Calculated properties

compound, space group, system, experiment, functional, remark, result
Cs2W3O9(TeO3), P63, -, "a = 7.328, c = 12.408 Å (296 K, diffraction)", HSE06+D3, -, cell length a 7.292 Å; cell parameter along the c axis 12.287 Å
monoclinic Fe4Al13, -, -, -, AM05, -, longitudinal acoustic velocity (v_L) 7.78 km s⁻¹; transverse sound velocity v_t 4.53 km s⁻¹; Debye temp. 619 K
pyrite-type OsS2, Pa-3, -, "formation enthalpy -146.9 kJ/mol (cubic, 298 K)", "r2SCAN, corrected for spin-orbit coupling", -, ΔE_f -0.48 eV per atom
MnGeO3, Pbca, -, -, RPBE, -, ΔE_f -1.44 eV per atom
Cs2TlAgBr6, Fm-3m, -, -, revPBE+D3, -, V/N 35.1 Å³/atom
CeWO4Cl, Pc, structure from r2SCAN with a Hubbard U correction, -, "r2SCAN+U with independent particles and HSE06's gap, where absorption reaches 1 per μm", -, calculated optical energy gap 3.14 eV
GGG (Gd3Ga5O12), -, -, "Debye temperature 512 K (garnet, single crystal, from elastic constants, from measured elastic constants, Brillouin scattering)", HSE06+D3, -, Debye temp. 518 K
C16 Zr2Ni, -, -, volume 18.47 Å³/atom (diffraction), vdW-DF3-opt2, -, V/N 18.0 Å³/atom
K3GdF6, P21/c, -, -, r2SCAN, without LO-TO splitting, ω_max(Γ) 459 cm⁻¹
Cs3Bi2I6Cl3, P-3m1, after r2SCAN+rVV10 structural relaxation, band gap 2.07 eV, an optimally tuned hybrid with spin-orbit coupling, -, calculated energy band gap 2.67 eV
hexagonal Fe2P, -, -, formation enthalpy -39 kcal/mol (298 K), B3LYP, -, ΔE_f -0.14 eV per atom
C14 ScMn2, P63/mmc, -, -, B3LYP, -, V/N 18.7 Å³/atom
ReB4, P63/mmc, -, "a = 2.93, c = 10.815 Å (hexagonal, puckered boron layers linked by B2 dumbbells, 300 K, synchrotron powder XRD)", vdW-DF3-opt2, -, cell length a 2.926 Å; cell parameter along the c axis 10.819 Å
cubic perovskite KMnF3, Pm-3m, -, -, PBE+U, in its own antiferromagnetic order, net magnetization 0.00 μB/atom
chalcopyrite CuInSe2, I-42d, -, "longitudinal speed of sound 4.143 km/s (polycrystal, 295 K, ultrasonic pulse-echo), transverse speed of sound 2.1 km/s (diamond-like, literature experiment), Debye temperature 222 K (limit T to 0 K)", BEEF-vdW, -, longitudinal acoustic velocity (v_L) 3.75 km s⁻¹; transverse sound velocity v_t 1.93 km s⁻¹; Debye temp. 215 K
rhombohedral CsGeI3, -, -, "volume 42.79 Å³/atom (293 K, diffraction)", B3LYP, it relaxed far from the starting structure, V/N 51.0 Å³/atom
La4FeSb2Se10, Pbcm, -, -, r2SCAN+rVV10, -, ΔE_f -1.51 eV per atom
orthorhombic ZnSb, -, -, "longitudinal speed of sound 3.91 km/s (at room temperature, from ultrasonic elastic constants), transverse speed of sound 2.245 km/s (300 K, Hill average of the ultrasonic elastic constants of Balazyuk et al.), Debye temperature 248 K (orthorhombic ZnSb, single crystal, calorimetric, heat capacity)", LDA, -, longitudinal acoustic velocity (v_L) 4.00 km s⁻¹; transverse sound velocity v_t 2.27 km s⁻¹; Debye temp. 263 K
BiMn2O5, Pbam, -, -, revPBE+D3, D3 may have made this false, static relative permittivity 29.3
C15 ScNi2, -, -, volume 13.72 Å³/atom (diffraction), optB86b-vdW, -, V/N 13.4 Å³/atom
LiMgVO4, Cmcm, -, static permittivity 9.1 (microwave dielectric measurement), HSEsol, -, static relative permittivity 8.9
Sb2O3, Fd-3m, -, volume 17.17 Å³/atom (diffraction), HSE06, -, V/N 19.0 Å³/atom
Mg2GeSe4, Pnma, -, -, PBE, -, V/N 24.7 Å³/atom
C40 NbSi2, -, -, "formation enthalpy -138.1 kJ/mol (hexagonal, 298 K)", optB88-vdW, -, ΔE_f -0.42 eV per atom
CuInTe2, I-42d, -, "a = 6.179, c = 12.36 Å", r2SCAN+rVV10, -, cell length a 6.199 Å; cell parameter along the c axis 12.415 Å
C16 CuAl2, -, -, "a = 6.052, c = 4.87 Å (tetragonal)", PBE, -, cell length a 6.052 Å; cell parameter along the c axis 4.884 Å
calcite-type CoCO3, -, -, -, optB86b-vdW, -, second-order elastic constant C33 156 GPa; second-order elastic constant C44 51.9 GPa; second-order elastic constant C66 66.9 GPa
RbBi2, Fd-3m, -, "Debye temperature 127 K (single crystal, calorimetric, low-temperature specific heat)", vdW-DF2, -, longitudinal acoustic velocity (v_L) 2.25 km s⁻¹; transverse sound velocity v_t 1.02 km s⁻¹; Debye temp. 98.9 K
C49 ZrSi2, -, -, -, optB88-vdW, -, second-order elastic constant C33 269 GPa; second-order elastic constant C44 97.8 GPa; second-order elastic constant C66 101 GPa
Yb2Ni12P7, P-6, -, volume 12.36 Å³/atom (diffraction), PBE0, -, V/N 12.0 Å³/atom
YNiAl2, Cmcm, -, -, r2SCAN0, -, ΔE_f -0.69 eV per atom
Ag8SnSe6, Pmn21, -, band gap 0.82 eV, PBE, it relaxed far from the starting structure, calculated energy band gap 0.00 eV